DFT results

* LaMoO4 (space group C2/c): r²SCAN+U volume per atom 13.8 Å^3/atom
* CaHoV2O6 (space group No. 7): hybrid DFT (HSE06) volume per atom 10.9 Å^3/atom
* NaSi (space group C2/c): DFT (r2SCAN) volume per atom 23.7 Å^3/atom; vs experimental value: volume 24.23 Å³/atom (293 K, diffraction)
* Li2BaTe2 (space group P-3m1): DFT (r2SCAN) volume per atom 31.6 Å^3/atom